{"compound": "wurtzite AlN", "space_group": "P6_3mc", "method": "PBEsol+D3(BJ)", "atomic volume [A^3/atom]": 10.4, "expt.": "volume 10.43 Å³/atom (diffraction)"}
{"compound": "SnGeSTe", "space_group": "R3m", "method": "MACE-MPA-0 (machine-learned potential)", "atomic volume [A^3/atom]": 27.4}
{"compound": "ZrSrSe2", "space_group": "P6_3/mmc", "method": "SevenNet-l3i5 (machine-learned potential)", "atomic volume [A^3/atom]": 24.9}
{"compound": "Ti3C2Ta", "space_group": "P6_3/mmc", "method": "r2SCAN meta-GGA", "atomic volume [A^3/atom]": 13.0}
{"compound": "CuSr2O3", "space_group": "Immm", "system": "+1% biaxial strain in the (010) plane", "method": "DFT (PBEsol)", "atomic volume [A^3/atom]": 14.4, "expt.": "unstrained CuSr2O3 (Immm): volume 14.54 Å³/atom (diffraction)"}
{"compound": "Heusler Fe2MnSi", "system": "-0.8% biaxial strain in the (110) plane", "method": "DFT (PBEsol)", "atomic volume [A^3/atom]": 10.4, "expt.": "unstrained Fe2MnSi (Fm-3m): volume 10.92 Å³/atom (diffraction)"}
{"compound": "Al3In3P5Sb", "space_group": "Cm", "method": "HISS", "atomic volume [A^3/atom]": 24.0}
{"compound": "MgSe", "space_group": "P4_2/mnm", "method": "r2SCAN meta-GGA", "atomic volume [A^3/atom]": 27.3}